{"compound": "In4P3As", "space_group": "Cm", "system": "(010) biaxial strain, ε = -0.5%", "method": "DFT (PBEsol)", "E(ε) − E(0) [meV per atom]": 0.520, "average in-plane stress (tensile positive) [GPa]": -0.621}
{"compound": "BaGeO2S", "space_group": "P4/mmm", "method": "PBE+D3", "remark": "doubtful", "DOS within ~0.2 eV of EF [states/eV per atom]": 0.306}
{"compound": "BST50", "space_group": "P4/mmm", "system": "under +3% shear between [110] and [001]", "method": "DFT (r2SCAN)", "remark": "doubtful: the result may have an error that comes from the set-up or the analysis", "conduction-band effective mass [m_e]": 0.63}
{"compound": "CuSn3", "space_group": "C2/m", "system": "at 2 GPa", "method": "DFT (PBEsol)", "unit-cell parameter a [angstrom]": 6.752, "lattice constant b [angstrom]": 3.217, "length of lattice vector c [angstrom]": 8.202, "density [g/cm^3]": 7.908, "mean nearest-neighbour (NN) spacing [angstrom]": 2.759, "shortest Cu–neighbor distance in the first coordination shell [angstrom]": 2.662}
{"compound": "RuNi2Cd", "space_group": "Fm-3m", "method": "vdW-DF", "heat of formation [eV atom⁻¹]": 0.3}
{"compound": "Hf2NSe", "space_group": "Pmm2", "method": "MACE-MPA-0 (machine-learned potential)", "bulk modulus B [GPa]": 160}
{"compound": "Sc2YGaAs4", "space_group": "Pmmm", "system": "at 5 GPa", "method": "DFT (r2SCAN)", "computed band gap Eg [eV]": 0.0}
{"compound": "NbNiAl2", "space_group": "I-4m2", "system": "(001) in-plane biaxial strain of +3%, no out-of-plane cell relaxation", "method": "DFT (PBEsol)", "min. optical phonon freq. at Γ (imag. as negative) [1/cm]": 107.8}
{"compound": "TiWO4", "space_group": "I-4m2", "method": "rev-vdW-DF2", "V/N [Å3/atom]": 11}
{"compound": "molybdenum diselenide", "system": "2D form, lattice fixed to that of MoS2", "method": "HSE06@PBE", "computed minimum vertical band gap [eV]": 2.602}
{"compound": "GeBiSbTe4", "system": "2D form", "method": "DFT (PBE)", "remark": "doubtful", "E_vac − E_CBM [eV]": 4.3}
{"compound": "In2NAs", "space_group": "R3m", "system": "+1% axial strain in the [0001] direction", "method": "DFT (r2SCAN)", "DOS within ~0.2 eV of EF [states/eV per atom]": 0.134, "E(ε) − E(0) [meV per atom]": 0.849, "stress along the uniaxial loading direction (positive for tension) [GPa]": 1.295}
{"compound": "ψ-Au3In2", "method": "vdW-DF-cx", "DOS within ~0.2 eV of EF [states/eV per atom]": 0.265}
{"compound": "Fe6GaAs", "space_group": "P-6m2", "system": "in the ferromagnetic phase", "method": "SCAN", "net magnetic moment μ [μB/atom]": 1.9}
{"compound": "S", "space_group": "P3121", "experimental value": "S (orthorhombic S8, Fddd): highest zone-centre phonon = 470 cm⁻¹ (powder, Raman)", "method": "r²SCAN+D3(BJ)", "remark": "without LO-TO splitting", "maximum zone-center phonon frequency (no LO-TO splitting) [1/cm]": 487}
{"compound": "PdCoNi2", "space_group": "P-6m2", "method": "DFT (LDA)", "net magnetic moment μ [μB/atom]": 0.8}
{"compound": "Cs4Rb2Mn2O5", "space_group": "C2/m", "method": "PBE+U", "heat of formation [eV atom⁻¹]": -1.5}
{"compound": "PtIrAl", "space_group": "P3m1", "system": "lattice fixed to that of PtCuAl", "method": "r²SCAN+rVV10", "DOS within ~0.2 eV of EF [states/eV per atom]": 0.335, "average electron speed at the Fermi level [10⁵ m/s]": 7.758}
{"compound": "Sn4SSe3", "space_group": "P-1", "method": "MACE-MPA-0 (machine-learned potential)", "remark": "doubtful: it includes the strain energy of another functional's geometry", "heat of formation [eV atom⁻¹]": -0.4}
{"compound": "LuAgZnP2", "space_group": "P3m1", "system": "-1% axial strain in the [0001] direction", "method": "AM05", "computed minimum vertical band gap [eV]": 0.779}
{"compound": "Pb3CdSe2Te2", "space_group": "R3m", "system": "under +0.75% shear between [11-20] and [1-100]", "method": "DFT (PBE)", "harmonic mean of the directional hole effective masses [m_e]": 0.324, "E(ε) − E(0) [meV per atom]": 0.085, "stress in shear [GPa]": 0.121}
{"compound": "HfWO5", "space_group": "C2", "method": "DFT (PBEsol)", "remark": "doubtful", "harmonic mean of the directional hole effective masses [m_e]": 3.032}
{"compound": "CdIn2GeO6", "space_group": "P-6m2", "system": "under 10 GPa", "method": "MACE-MPA-0 (machine-learned potential)", "V/N [Å3/atom]": 13}
{"compound": "PtNiAl3", "space_group": "P3m1", "system": "under 4 GPa", "method": "CHGNet 0.3.0 (machine-learned potential)", "V/N [Å3/atom]": 15}
{"compound": "Ta2VC3", "space_group": "P-6", "system": "lattice fixed to that of Ta2VN3", "method": "DFT (LDA)", "DOS within ~0.2 eV of EF [states/eV per atom]": 0.628}
{"compound": "ZrTi2N3", "space_group": "Immm", "system": "-3% axial strain in the [010] direction", "method": "PET-MAD-S 1.6 (machine-learned potential)", "E(ε) − E(0) [meV per atom]": 16.29, "stress along the uniaxial loading direction (positive for tension) [GPa]": -17.12}
{"compound": "MgCdHg8Se10", "space_group": "P3m1", "method": "DFT (r2SCAN)", "heat of formation [eV atom⁻¹]": -0.4}
{"compound": "FeMnNi", "space_group": "Fmm2", "method": "DFT (PBE)", "heat of formation [eV atom⁻¹]": 0.0}
{"compound": "Ge2BiSb3S8", "space_group": "C222", "method": "PET-OMat-S (machine-learned potential)", "heat of formation [eV atom⁻¹]": -0.2}
{"compound": "TiSnS4", "space_group": "P3m1", "method": "hybrid DFT (HSE06)", "computed band gap Eg [eV]": 1.2}
{"compound": "HfSn5N8", "space_group": "I-4", "method": "DFT (r2SCAN)", "harmonic mean of the directional hole effective masses [m_e]": 0.547}
{"compound": "LiI", "space_group": "Fm-3m", "experimental value": "band gap = 6.1 eV (NaCl structure)", "method": "GW (G0W0@PBE)", "computed band gap Eg [eV]": 6.0}